Calculated properties

| Compound | Space group | System | Method | Remark | Result | observed |
|---|---|---|---|---|---|---|
| GdErV2O8 | I-4m2 | +1.2% [110]/[001] shear strain | PBE | - | magnetic moment 0.83 μB per atom | - |
| VSSe | - | 2D sheet, lattice fixed to that of MoSSe | PBEsol | - | magnetic moment 0.29 μB per atom | - |
| YCuSe2 | P21/c | - | LDA | - | hole mass (harmonic mean over directions) 0.279 m_e | - |
| VSi2C2Sn | P3m1 | - | PBE | doubtful: it includes the strain energy of another functional's geometry | formation energy 0.25 eV per atom | - |
| AgAsO3 | R3m | - | PBEsol | - | lowest optical phonon at the zone centre (negative if imaginary) -138.8 cm⁻¹ | - |
| LaYSc2O6 | Cm | - | r²SCAN | - | volume 13.3 Å³ per atom | - |
| LaCu4Ni | Cmmm | ε_biax = -3% in the (001) plane, all other strains zero | CHGNet 0.3.0 (machine-learned potential) | - | energy relative to the unstrained cell 19.73 meV/atom; mean in-plane stress, positive in tension -7.394 GPa | - |
| Cs2PtC2 | P-3m1 | +1.5% axial strain in the [0001] direction | SCAN | doubtful | hole mass (harmonic mean over directions) 0.401 m_e | - |
| TiCu3Al8 | C222 | - | PBE | - | calculated band gap 0.00 eV | - |
| AlInGa6Sb6As2 | Imm2 | -2.4% axial strain in the [010] direction | PET-OMat-S+D3(BJ) (machine-learned potential) | - | energy relative to the unstrained cell 3.955 meV/atom; uniaxial stress, positive in tension -1.896 GPa | - |
| IrNi3Ge2Si2 | Pm | +3% biaxial strain in the (001) plane, other dimensions held | PBEsol | - | density of states within about 0.2 eV of the Fermi level 0.315 states/eV per atom; energy relative to the unstrained cell 27.27 meV/atom; mean in-plane stress, positive in tension 10.62 GPa | - |
| Mo3S4Se2 | - | sheet, +0.5% biaxial strain in its plane | PBE | doubtful | ionization energy 5.96 eV | - |
| NbTe2 | R3m | - | PBE+D3(BJ) | - | density 7.624 g/cm³; mean distance to the nearest neighbour 2.786 Å; lattice constant a 3.623 Å; lattice constant c 20.01 Å; mean distance from the Te site to its 3 nearest neighbours 2.787 Å | NbTe2 (C2/m): density = 7.6 g/cm³ |
| BaSeTe | Cc | - | PBEsol | - | mean distance from the Te site to its first shell of neighbours 2.648 Å | - |
| Fe4CoPd | Pm | - | PET-OMat-S (machine-learned potential) | - | formation energy 0.03 eV per atom | - |
| LaSe | Fm-3m | lattice fixed to that of LaS | CHGNet 0.3.0 (machine-learned potential) | without LO-TO splitting | highest zone-center phonon 158 cm⁻¹ | - |
| Bi2InSbTe6 | R3m | (0001) plane strained biaxially by +1.2% | PBE+D3(BJ) | - | energy relative to the unstrained cell 1.674 meV/atom; mean in-plane stress, positive in tension 0.700 GPa; density of states within about 0.2 eV of the Fermi level 0.046 states/eV per atom | - |
| ZrTaSi2 | Pmmm | - | PBE | - | density of states within about 0.2 eV of the Fermi level 0.528 states/eV per atom; shear modulus (Hill average) 66.50 GPa; Young's modulus (Hill average) 172.9 GPa; Poisson's ratio (Hill average) 0.300; longitudinal speed of sound in a polycrystal 5.379 km/s; transverse speed of sound in a polycrystal 2.876 km/s | - |
| cubic SrTiO3 | Pm-3m | -2% biaxial strain in the (001) plane | LDA | without LO-TO splitting | highest zone-center phonon 621 cm⁻¹ | unstrained SrTiO3 (cubic perovskite, Pm-3m): highest zone-centre phonon = 546 cm⁻¹ (earlier experimental reports) |
| CsAuF2 | R-3m | - | PET-MAD-S 1.6 (machine-learned potential) | - | volume 19.5 Å³ per atom | - |
| AlB4N5 | R3m | - | PBEsol | - | volume 6.7 Å³ per atom | - |
| fluorite-type LaH2 | Fm-3m | - | optB88-vdW | - | bulk modulus 70 GPa | bulk modulus = 66.7 GPa (at room temperature, by high-pressure x-ray diffraction) |
| Ca4In2Mn2O11 | P4/mmm | - | HSEsol | not the ground state | magnetic moment 0.32 μB per atom | - |
| Sc5In2N7 | I4/mmm | (110) plane strained biaxially by +2% | PBE | - | energy relative to the unstrained cell 9.556 meV/atom; mean in-plane stress, positive in tension 6.269 GPa | - |
| ZrS2 | Fm-3m | - | LDA | doubtful: it includes the strain energy of another functional's geometry | energy relative to the P42/nmc structure 52.86 meV/atom | - |
| YCo3Ni4O12 | Im-3 | - | PBE+U | - | volume 9.7 Å³ per atom | - |
| LaYNb2O8 | C2 | - | WC | - | hole mass (harmonic mean over directions) 1.764 m_e | - |
| CaGa2 | P6/mmm | initial space group P-3m1 | PBEsol | doubtful | lattice constant a 4.330 Å; shortest distance from Ga to another atom 2.500 Å | a = 4.325, c = 4.327 Å (C32) |
| InAl3PAs3 | Cm | - | GFN1-xTB (tight binding) | - | volume 22.5 Å³ per atom | - |
| GaB2P3 | I-4m2 | - | PBE | - | density 3.539 g/cm³; mean distance to the nearest neighbour 2.066 Å; lattice constant a 3.398 Å; lattice constant c 14.97 Å; mean distance from the B site to its 4 nearest neighbours 2.024 Å | - |
| ScNi6C2Te2 | Pm | - | PBEsol | - | density 7.143 g/cm³; mean distance to the nearest neighbour 2.019 Å; lattice constant a 6.443 Å; lattice constant b 3.599 Å; lattice constant c 7.034 Å; β of the conventional cell 105.4 ° | - |
| In3ScO6 | R3 | lattice fixed to that of In3GaO6 | PBE | - | calculated smallest direct gap 2.419 eV | - |